DFT results

RhSbAs (space group P21/c), pair: As Sb; PET-MAD scaled to r2SCAN, in a cluster expansion on structures that the potential relaxed and DFT didn't; order–disorder Tc (MLIP cluster expansion, rescaled to DFT) 1610 K; proportion of anti-site defects at 1000 K (MLIP-based CE, DFT-scaled) 4.7 %; chemical ordering energy from a cluster expansion fitted to a machine-learning potential and rescaled to DFT 70 meV per atom
K2SnSe2 (space group P21/c), P on Se's site; r2SCAN+rVV10, against HSE06's band edges; EA − EV 1.19 eV; depth of the defect's deepest level from the nearer band edge 0.52 eV
triclinic CaSrNaSi4O10F (space group P-1); an estimate of Ce³⁺'s light (r2SCAN+U ΔSCF and a learned potential's force constants); estimated Ce³⁺ Stokes shift 0.38 eV; estimated FWHM of each of the two Ce³⁺ emission bands at 300 K 244 meV
monoclinic tantalum oxide nitride (space group C2/m); r2SCANh; calculated smallest valence-to-conduction band separation at the same k-point 3.58 eV; calculated band-gap energy (incl. SOC) 3.34 eV; density 8.74 g/cm^3; decomposition energy (negative if stable) 45 meV per atom; vs experiment: smallest direct gap = 2.59 eV (powder, optical), band gap = 2.03 eV (powder, optical)
hexagonal Rh6MgSi3Sb (space group P-6m2), (0001) surface; RPBE; RPBE-calculated adsorption energy E_ads for CO -2.43 eV
LaPd2Zn (space group Pnma); DFT-r2SCAN; calculated VBM–CBM gap 0.0 eV
MgPd2Ag (space group Fm-3m); DFT-r2SCAN; average energy of a set of vacancies 1.02 eV
orthorhombic rubidium metatitanate (space group Cmce); DFT-r2SCAN; ΔHf -2.6 eV atom⁻¹
tetragonal Zn2K3F7 (space group I4/mmm); DFT-r2SCAN; density 3.66 g/cm^3; decomposition energy (negative if stable) 0 meV per atom; energy of cohesion 3.83 eV atom⁻¹
orthorhombic Al2Pd5 (space group Ibam); DFT-r2SCAN; elongation of the Wulff shape 1; Wulff shape flatness 1.062; dominant facet family's share of the equilibrium crystal shape (ECS) area 18 %; weighted surface energy γ̄ (Wulff shape) 1.57 J/m2; 5 nm particle formation energy -0.518 eV atom⁻¹; Wulff shape sphericity Ψ 0.97
monoclinic GaCa2SbO6 (space group P2_1/c), (11-1) surface; DFT-r2SCAN; specific surface energy 1.5 J/m2
A15 Ta3Au (space group Pm-3n), (111) surface; DFT-r2SCAN (remark: on (111), nearest to Au); r2SCAN energy of H2 fragments coadsorbed on neighboring sites -0.51 eV
Pb6SnO8 (space group F-43m); HSE06 with spin-orbit coupling where it matters, at 300 K; electron density-of-states effective mass (HSE06) 2.13 m₀
Hf6N5 (space group C2/m), interstitial Li; DFT-r2SCAN; Li–host binding energy for a single guest atom -3.72 eV; voltage on addition of one Li atom -3.72 V; change in cell volume induced by one extra lithium atom 8.6 Å³; ΔM_tot of the cell on adding one Li atom 0.00 μ_B
orthorhombic ordered Mg0.5Zn0.5S (space group Pna2_1), (010) surface; DFT-r2SCAN; r2SCAN-calculated energy of nondissociative adsorption of H2 -0.15 eV
rhombohedral Zn2Cu15La2 (space group R-3m); DFT-r2SCAN; E_ads(F) from r2SCAN -2.035 eV
Ti3Co4Ga (space group P4/mmm); DFT-r2SCAN; net magnetic moment μ 0.4 μB per atom
monoclinic Cu12AuO16P3 (space group Cm); DFT-r2SCAN; bulk modulus B0 66 GPa
tetragonal ZnBeGe2As4 (space group I-4); DFT-HSE06; calculated smallest valence-to-conduction band separation at the same k-point 1.59 eV; calculated band-gap energy (incl. SOC) 1.19 eV
triclinic Cr7FeMn16O32 (space group P-1); DFT-HSE06; calculated VBM–CBM gap 2.7 eV
orthorhombic ordered Sr0.5Ca0.5HfO3 (space group Imm2); an optimally tuned hybrid (PBE-based); optimally tuned short-range exact-exchange fraction 26.3 %; quadratic spread of the Wannier function used to tune the functional 1.21 Å²
SmZrPt6 (space group P4/mmm); DFT-r2SCAN; bulk modulus B0 204 GPa
orthorhombic Fe4Bi2O9 (space group Pbam); DFT-HSE06; calculated VBM–CBM gap 3.6 eV; vs experiment: optical gap = 2.13 eV (mullite-type, powder, direct transition, calcined above 873 K, diffuse reflectance)
orthorhombic Ba2Ge2Se5 (space group Pnma); DFT-r2SCAN; ΔHf -1.3 eV atom⁻¹